Simulation summary

PbSn₃Te₄ (Cmmm)
functional: PBEsol
shear modulus (Hill average): 28.64 GPa
Young's modulus (Hill average): 71.23 GPa
Poisson's ratio (Hill average): 0.243
longitudinal speed of sound in a polycrystal: 3.465 km/s
transverse speed of sound in a polycrystal: 2.018 km/s
elastic Debye temperature: 210.6 K

Ba₂SrTi₃O₉ (P3m1)
functional: MACE-MPA-0 (machine-learned potential)
shear modulus (Hill average): 54.04 GPa
Young's modulus (Hill average): 139.7 GPa
elastic constant C11: 246.8 GPa
elastic constant C12: 73.14 GPa
elastic constant C13: 37.56 GPa
elastic constant C33: 223.5 GPa

KMg2Cd2P3 (R-3m)
functional: PET-OMat-S (machine-learned potential)
shear modulus (Hill average): 25.37 GPa
Young's modulus (Hill average): 62.88 GPa
elastic constant C11: 95.48 GPa
elastic constant C12: 35.78 GPa
elastic constant C13: 14.87 GPa
elastic constant C33: 57.84 GPa

Hg₃Se₂Te (P3m1)
functional: PET-OMat-S (machine-learned potential)
shear modulus (Hill average): 13.57 GPa
Young's modulus (Hill average): 36.31 GPa
elastic constant C11: 60.52 GPa
elastic constant C12: 27.37 GPa
elastic constant C13: 23.92 GPa
elastic constant C33: 64.91 GPa

BaZnGa₂Si (I-4m2)
functional: SevenNet-0 (machine-learned potential)
shear modulus (Hill average): 9.37 GPa
Young's modulus (Hill average): 26.35 GPa
elastic constant C11: 57.53 GPa
elastic constant C12: 42.66 GPa
elastic constant C13: 39.02 GPa
elastic constant C33: 61.94 GPa

HgTl (Pm-3m)
functional: PET-OMAD-S (machine-learned potential)
shear modulus (Hill average): 2.78 GPa
Young's modulus (Hill average): 8.11 GPa
elastic constant C11: 32.70 GPa
elastic constant C12: 31.81 GPa
elastic constant C44: 7.29 GPa
Poisson's ratio (Hill average): 0.458

Pb3Sn3S2Se4 (P-3m1)
functional: rev-vdW-DF2
shear modulus (Hill average): 29.02 GPa
Young's modulus (Hill average): 72.77 GPa
elastic constant C11: 85.79 GPa
elastic constant C12: 24.48 GPa
elastic constant C13: 37.36 GPa
elastic constant C33: 73.28 GPa

Sc₃In₃SnGe₂Al₃ (P-1)
functional: PET-OMat-S (machine-learned potential)
shear modulus (Hill average): 26.46 GPa
Young's modulus (Hill average): 70.57 GPa
highest zone-centre vibration of the computed cell: 247.9 cm⁻¹
energy of mixing from ScInSnAl and ScInGeAl in the Pmmm structure: 6.270 meV/atom
Poisson's ratio (Hill average): 0.334
longitudinal speed of sound in a polycrystal: 4.352 km/s

CsNa2Sb (R3m)
functional: PBEsol
shear modulus (Hill average): 6.23 GPa
Young's modulus (Hill average): 15.85 GPa
elastic constant C11: 34.32 GPa
elastic constant C12: 8.67 GPa
elastic constant C13: 1.81 GPa

wurtzite GaP (P63mc)
functional: PBEsol
shear modulus (Hill average): 52.58 GPa
Young's modulus (Hill average): 130.7 GPa
energy relative to the zinc blende structure: 8.72 meV/atom
Poisson's ratio (Hill average): 0.242
Vickers hardness (empirical estimate): 7.940 GPa
observed: GaP (F-43m): shear modulus = 55.3 GPa (isotropic average of measured elastic constants), Poisson's ratio = 0.31 (single crystal), Knoop hardness = 9.5 GPa; GaP (zincblende, F-43m): Young's modulus = 142.9 GPa (isotropic polycrystal average)

Mg3Cu2In (P4/mmm)
functional: MACE-MPA-0 (machine-learned potential)
shear modulus (Hill average): 23.19 GPa
Young's modulus (Hill average): 60.11 GPa
elastic constant C11: 77.01 GPa
elastic constant C12: 38.73 GPa
elastic constant C13: 38.88 GPa
elastic constant C33: 58.85 GPa

VNi₂Ga (Fm-3m)
functional: PET-OMAD-S (machine-learned potential)
shear modulus (Hill average): 34.93 GPa
Young's modulus (Hill average): 98.81 GPa
elastic constant C11: 194.8 GPa
elastic constant C12: 190.8 GPa
elastic constant C44: 107.0 GPa
Poisson's ratio (Hill average): 0.414